First-principles data

Compound & Space group & Case & Functional & Remark & Result & experiment \\
\hline
α-quartz GeO$_2$ & P3$_1$21 & $\mathrm{P_{Ge}}$–$\mathrm{H_{i}}$ pair & HSE06 & - & metastable transition level above valence band (+2/+1) 4.34 eV; metastable transition level below conduction band (+2/+1) 1.21 eV & - \\
YCo$_9$Al$_2$ & P4/mbm & - & r2SCAN+SOC & - & orbital moments (spins along c, Y) -0.013 μB & - \\
AuGe$_2$SiP$_4$ & Fmm2 & - & r2SCAN & - & field gradient's asymmetry (Si) 0.84 & - \\
Ag2CdSnSe4 & I-42m & - & GW (G0W0@HSE06) & - & calculated band gap 1.1 eV & - \\
Hf5Co4In & P4/mmm & - & r2SCAN+SOC & - & magnetic anisotropy constant 0.61 MJ/m³; magnetic anisotropy energy 0.16 meV per magnetic atom & - \\
AuScSnTe$_3$ & Cmcm & - & r2SCAN+rVV10 & - & field gradient Vzz (Au) 2.64 ×10²¹ V/m²; field gradient's asymmetry (Au) 0.58; quadrupole coupling size (Au) 34.9 MHz; highest NQR line (Au) 18.4 MHz & - \\
Zr5Ti7O24 & Pc & V on Zr's site, site 2a at 0 0.08 0 & r2SCAN with HSE06 band edges & further charges may be stable; Its formation energy is below zero at every Fermi level, so either the crystal takes up this defect in bulk, or a competing phase that would limit it isn't listed & transition level above valence band (+1/0) 2.88 eV; transition level below conduction band (+1/0) 1.96 eV; transition level above valence band (0/-1) 3.44 eV; transition level below conduction band (0/-1) 1.40 eV; transition level above valence band (-1/-2) 4.23 eV; transition level below conduction band (-1/-2) 0.61 eV & - \\
K2EuCuCl6 & P-1 & - & r2SCAN+U+rVV10 & - & states at the Fermi level per eV per atom of its element (Eu 5d) 0.032; states at the Fermi level per eV per atom of its element (Eu 4f) 2.57; states at the Fermi level per eV per atom of its element (Cu 3d) 0.85; states at the Fermi level per eV per atom of its element (Cl 3p) 0.092 & - \\
alpha-quartz SiO2 & P3221 & N on O's site next to a vacancy of O & r2SCAN & - & binding energy (positive if they attract) (N_O(-1) + v_O(0) → N_O–v_O(-1)) 0.15 eV & - \\
Ni2Mo3O8 & P63mc & - & r2SCAN+D3 & D3 may have made this false & calculated band gap 1.2 eV & band gap 1.7 eV (polar hexagonal A2Mo3O8 (kamiokite type), single crystal, optical transmittance) \\
TiFe4Si3 & P4/mmm & holes & HSE06+SOC & - & Seebeck coefficient at 300 K (doping 1e+21 per cm³) 39 μV/K & - \\
MnAuBr$_6$ & C2/m & - & r2SCAN+SOC & - & orbital moments (spins along [0.01 1 −0.08], Mn) 0.044 μB; orbital moments (spins along [0.14 0.06 1], Mn) 0.041 μB & - \\
BaYAuS$_3$ & Cmcm & - & r2SCAN & - & field gradient Vzz (Au) -14.0 ×10²¹ V/m²; field gradient's asymmetry (Au) 0.76; quadrupole coupling size (Au) 185 MHz; highest NQR line (Au) 101 MHz & - \\
Sc$_2$Te$_3$ & P2$_1$/m & - & r2SCAN+SOC & The undoped crystal's own electrons and holes change the coefficient by 10 μV/K or more up to 10¹⁸ per cm³ at 300 K, up to 10¹⁹ at 600 K and up to 10²⁰ at 900 K, and the second set's often at heavier doping and lower temperature too. Those values hang on the gap, and on giving electrons and holes the same relaxation time. r2SCAN usually makes a gap too narrow. HSE06 gives these bands a gap of 0.56 eV & undoped Seebeck coefficient (best conducting, 600 K) -1 μV/K; undoped Seebeck coefficient (second, 300 K) -3 μV/K; undoped Seebeck coefficient (second, 600 K) 7 μV/K & - \\
Tl$_2$U$_3$OsO$_{12}$ & Cm & osmium-189 Mössbauer spectra & r2SCAN & - & quadrupole coupling (Os) 0.97 mm/s; field gradient Vzz (Os) 1.37 ×10²¹ V/m²; field gradient's asymmetry (Os) 0.59 & - \\
Sc$_3$Au$_2$Al$_3$ & P-62m & - & r2SCAN & - & field gradient Vzz (Au) 15.7 ×10²¹ V/m²; field gradient's asymmetry (Au) 0.00 & - \\